Simulation summary

| Crystal | Symmetry | Case | experiment | Theory | Remark | Calculated band gap [eV] |
|---|---|---|---|---|---|---|
| BaCaZr2O6 | Imm2, No. 44 | strained +3% in shear between [001] and [010] | - | HSE06@PBE | - | 5.58 |
| Mo3SnTe8 | - | sheet, +1.2% biaxial strain in its plane | - | DFT-LDA | - | 0.00 |
| elemental selenium (Se) | P3121, No. 152 | (0001) plane strained biaxially by -0.75% | unstrained Se (P3121): band gap 1.8 eV (298 K) | r2SCAN+D3(BJ) | doubtful: it relaxed to a cell whose proportions differ from the given one's by over 8% | 1.05 |
| alpha-PbO | P4/nmm | - | band gap 1.9 eV (tetragonal alpha-PbO, optical measurement) | GW (G0W0 from PBE) | - | 1.83 |
| wurtzite aluminium antimonide | - | (0001) plane strained biaxially by +1.6% | unstrained AlSb (F-43m): band gap 1.65 eV (300 K) | GW (G0W0 from PBE) | - | 1.21 |
| ZrSi2O6 | C222, No. 21 | -1% [100] uniaxial strain | - | HSE06@PBE | - | 6.72 |
| Pb2CdI6 | P3m1, No. 156 | - | - | DFT (r2SCAN) | - | 2.33 |
| In2GaAs3 | P3m1, No. 156 | in the In2GaP3 lattice | - | revPBE | - | 0.19 |
| CdPbSe2 | P4/mmm, No. 123 | - | - | r2SCAN+rVV10 | - | 0.00 |
| HfTi5N6 | P-1 | +2.4% biaxial strain in the (100) plane, other dimensions held | - | DFT (r2SCAN) | - | 0.00 |
| molybdenum(IV) sulfide (MoS2) | - | sheet, +1.6% equibiaxial in-plane strain | - | HSE06@PBE | - | 2.07 |
| nickeline (NiAs) | P63/mmc | -2.4% biaxial strain in the (0001) plane, other dimensions held | unstrained NiAs (niccolite, P63/mmc): band gap 0 eV (metallic, no gap) | DFT (PBE) | - | 0.00 |
| Sn7Si5 | P3m1, No. 156 | -2.4% [11-20] uniaxial strain | - | BLYP | - | 0.00 |
| Al4TeSeS2 | P3m1 | +1.5% biaxial strain in the (0001) plane | - | GW (G0W0 from PBE) | - | 1.62 |
| TiVP2 | Imm2, No. 44 | (010) plane strained biaxially by +1.6% | - | DFT (r2SCAN) | - | 0.00 |
| FePdAs2Se2 | P21, No. 4 | 7.5 GPa | - | DFT (PBEsol) | - | 0.34 |